Calculations on Ca₄Pd₃Zn (space group Pmm2, no. 25) with LDA yield a calculated band-gap energy of 0.00 eV.
With LDA, we obtain for Pb₃SnS₂Se₂ (space group Pmm2, no. 25) (+1.5% uniaxial strain along [100]) a calculated band-gap energy of 0.00 eV.
With HISS, we obtain for Sc₄PdPt₂Ga (space group R-3m, no. 166) (+0.75% uniaxial strain along [0001]) a calculated band-gap energy of 0.00 eV.
Calculations on orthorhombic dimolybdenum carbide (+0.5% biaxial strain in the (100) plane) with HSE yield a calculated band-gap energy of 0.00 eV. Measurements on unstrained Mo2C (Pbcn) find a band gap of 0 eV (a metal, no gap).
With GGA-PBEsol, we obtain for CuAu-type copper indium diselenide a calculated band-gap energy of 0.00 eV. As measured, CuInSe2 (chalcopyrite, I-42d) has a band gap of 1.04 eV (single crystal, 300 K, spectroscopic ellipsometry).
Calculations on anatase (titania) (-0.5% uniaxial strain along [100]) with revM06 yield a calculated band-gap energy of 5.84 eV. Experimentally, unstrained TiO2 (anatase, I41/amd) has a band gap of 3.2 eV.
With evGW0@r2SCAN, we obtain for CsAlS₂ (space group C2/c, no. 15) (-0.75% uniaxial strain along [010]) a calculated band-gap energy of 5.65 eV.
Calculations on Al₂H₂FBr₃ (space group P3m1, no. 156) with MN12-SX yield a calculated band-gap energy of 2.62 eV.
With MN15, we obtain for post-perovskite MgGeO3 (space group Cmcm) (-0.5% biaxial strain in the (001) plane) a calculated band-gap energy of 7.22 eV. Measurements on unstrained MgGeO3 (Pbca) find an optical gap of 5.68 eV (polycrystal, 295 K, diffuse reflectance).
Calculations on ScInSe₃ (space group P2/m, no. 10) with MN12-SX yield a calculated band-gap energy of 0.57 eV.
Calculations on Ce₂N₂Cl₅ (space group Cmmm, no. 65) (at 2 GPa) with HSE yield a calculated band-gap energy of 0.00 eV.
With HSE06+D3(BJ), we obtain for β-vanadium(V) oxide (+1% biaxial strain in the (001) plane) a calculated band-gap energy of 2.77 eV. In the lab, unstrained V2O5 (orthorhombic Pmmn) shows an optical gap of 2.11 eV (powder, 300 K, UV-vis diffuse reflectance).